crystal  symmetry  functional  result  lab value
Ti2MnZnO6  R3  r2SCAN+U  largest local moment 4.15 μ_B; magnetisation μ_0M 0.00 T; energy of the lowest non-ferromagnetic order relative to the ferromagnetic state -2 meV per magnetic atom  -
Fe2SrOSe2  Pmmn  r2SCAN  largest local moment 2.97 μ_B; magnetisation μ_0M 0.00 T; energy of the lowest non-ferromagnetic order relative to the ferromagnetic state -80 meV per magnetic atom  ordered moment 3.46 μB (for Fe, 10 K, neutron powder diffraction)
CrSr3Se5  P63/mcm  r2SCAN  largest local moment 2.88 μ_B; magnetisation μ_0M 0.00 T; Fermi-level spin polarization magnitude 0.00 %; energy of the lowest non-ferromagnetic order relative to the ferromagnetic state -21 meV per magnetic atom  -
Co7O12As2  Imma  r2SCAN+U  largest local moment 2.59 μ_B; magnetisation μ_0M 0.00 T; energy of the lowest non-ferromagnetic order relative to the ferromagnetic state -26 meV per magnetic atom  -
BaMn2O3  Immm  r2SCAN  largest local moment 3.92 μ_B; magnetisation μ_0M 0.00 T; energy of the lowest non-ferromagnetic order relative to the ferromagnetic state -129 meV per magnetic atom  ordered moment 4.7 μB (for Mn, roughly, at 3 K, by neutron diffraction, on a powder)
Bi2Fe  I4/mcm  r2SCAN  largest local moment 2.98 μ_B; magnetisation μ_0M 0.00 T; Fermi-level spin polarization magnitude 0.00 %; energy of the lowest non-ferromagnetic order relative to the ferromagnetic state -16 meV per magnetic atom  -
FeCrO3  R3c  r2SCAN  largest local moment 3.73 μ_B; magnetisation μ_0M 0.00 T; energy of the lowest non-ferromagnetic order relative to the ferromagnetic state -214 meV per magnetic atom  -
C15 Laves phase Rh2Ce  -  r2SCAN  largest local moment 0.78 μ_B; magnetisation μ_0M 0.16 T; Fermi-level spin polarization magnitude 65 %; energy of the lowest non-ferromagnetic order relative to the ferromagnetic state 9.3 meV per magnetic atom  -
Magnéli phase tetravanadium heptoxide  -  r2SCAN+U  largest local moment 1.43 μ_B; magnetisation μ_0M 0.626 T; energy of the lowest non-ferromagnetic order relative to the ferromagnetic state 7 meV per magnetic atom  -
SrIrO4  C2/c  r2SCAN  largest local moment 0.92 μ_B; magnetisation μ_0M 0.00 T; energy of the lowest non-ferromagnetic order relative to the ferromagnetic state -146 meV per magnetic atom  -
Fe3Co  P4/mmm  r2SCAN  largest local moment 2.87 μ_B; magnetisation μ_0M 2.48 T; Fermi-level spin polarization magnitude 18 %; energy of the lowest non-ferromagnetic order relative to the ferromagnetic state 220 meV per magnetic atom  Fe3Co (phase not stated): saturation magnetisation 2.504 T (298 K)
Mn(C4H4N8)(OH)2·4H2O  P-1  r2SCAN+rVV10  largest local moment 3.25 μ_B; magnetisation μ_0M 0.12 T  -